DFT results

r2SCAN run on Na6AlAs3 (P63/m) finished: V/N = 25.3 Å^3/atom
r2SCAN+rVV10 run on Sb2OS2 (Pnma) finished: V/N = 22.4 Å^3/atom [observed: Sb2OS2 (P-1): volume = 22.01 Å³/atom (diffraction)]
HSE06 run on Ba3Ga3N5 (P-1) finished: V/N = 16.9 Å^3/atom [observed: Ba3Ga3N5 (C2/c): volume = 17.38 Å³/atom (293 K, diffraction)]
r2SCAN+rVV10 run on ZnIn3AsSe4 (R3m) finished: V/N = 29.1 Å^3/atom
HSE06 run on GaTaN2 (R3m) finished: V/N = 11.0 Å^3/atom
r2SCAN run on La3MoC3 (P63/m) finished: V/N = 21.6 Å^3/atom
r2SCAN run on Cs7GaAs2 (Immm) finished: V/N = 73.8 Å^3/atom
r2SCAN run on Pd4H3 (Cmmm) finished: V/N = 9.6 Å^3/atom
r2SCAN run on Ge2Sb2S7 (Fdd2) finished: V/N = 36.1 Å^3/atom
r2SCAN run on Ti6PdAs (Pm-3) finished: V/N = 15.9 Å^3/atom
HSE06 run on HgS (P3121) finished: V/N = 27.3 Å^3/atom [observed: volume = 23.55 Å³/atom (diffraction)]
r2SCAN run on ordered V3Ge0.5Si0.5 (Pm-3) finished: V/N = 13.0 Å^3/atom